Computed values

## A-site-ordered perovskite CaCu3Mn4O12, at a temperature of 600 K
r2SCAN+U results
100 × τ_4ph⁻¹/τ_total⁻¹ for heat-carrying modes: 8
percentage of lattice thermal conductivity from wave-like tunnelling: 12

## Cr3RhIr2 (#74)
r²SCAN results
ΔE_hull: 13 meV/atom

## Y2OS2 (#14), interstitial S (S_i)
r2SCAN with HSE06 band edges results
remark: further charges may be stable
emission FWHM at room temperature for hole capture in charge state -2: 0.54 eV

## UNiSi (#62)
r²SCAN results
ΔEf: -0.55 eV per atom

## Ag2CdGeS4 (#121)
GW (G₀W₀@r2SCAN) results
theoretical band-gap energy: 1.89 eV
experimental value: Ag2CdGeS4 (Pna21): band gap 2.32 eV (UV/vis/NIR diffuse reflectance)

## PtCuAuIn (I-4m2), 197Au Mössbauer spectrum
r²SCAN results
Au Mössbauer ΔEQ: 1.64 mm/s
electric field gradient Vzz at Au: 15.4 ×10²¹ V/m²
η of the EFG at Au: 0.00

## BaW2TeO9 (#4), substitutional La on the Ba site (LaBa), defect formation energy minimized over growth conditions
r2SCAN with HSE06 band edges results
remark: further charges may be stable
formation energy (EF = Eg/2): 0.35 eV

## Pd14AuTe (#38), Mössbauer hyperfine parameters of 197Au
r²SCAN results
Au Mössbauer ΔEQ: 1.75 mm/s
electric field gradient Vzz at Au: 16.3 ×10²¹ V/m²
η of the EFG at Au: 0.29

## IrCu8 (#139)
r²SCAN results
electric field gradient Vzz at Ir: 3.65 ×10²¹ V/m²
η of the EFG at Ir: 0.00
modulus of the iridium nuclear quadrupole coupling e²Qq/h: 72.1 MHz
frequency of the uppermost Ir NQR line: 36.0 MHz

## CaIn6Ga2 (#12)
r²SCAN results
ΔE_hull: 95 meV/atom

## PbAuF5 (#15), Mössbauer hyperfine parameters of 197Au
r2SCAN+rVV10 results
Au Mössbauer ΔEQ: -1.51 mm/s
electric field gradient Vzz at Au: -13.8 ×10²¹ V/m²
η of the EFG at Au: 0.42

## BaPtGa4 (#51)
r²SCAN results
electric field gradient Vzz at Pt: 6.45 ×10²¹ V/m²
η of the EFG at Pt: 0.60